Crystal; Space group; Case; expt.; Functional; Remark; Calculated band gap [eV]
BaTeSe2; C2/c; (001) surface, 10.8 Å film; -; DFT (PBEsol); -; 0.6
Fe5Si; No. 65; -; -; hybrid DFT (HSE06); -; 0.0
Sr2MnO3F; No. 129; -; -; DFT (r2SCAN); not the ground state; 0.0
ilmenite ZnSnO3(11-20) surface; -; 10.6 Å film; bulk ZnSnO3 (R-3): optical gap = 3.7 eV (at an unstated temperature, by optical absorption); hybrid DFT (HSE06); -; 3.1
Mg2Cd4S4TeSe; Cm; -; -; hybrid DFT (HSE06); -; 2.3
CrNi2(001) surface; No. 139; 16.0 Å film; -; DFT (LDA); -; 0.0
Hg3SeTe2; No. 44; -; -; DFT (r2SCAN); -; 0.0
Fr2NbSeBr5(100) surface; No. 107; 3.8 Å film; -; HSE12; -; 3.0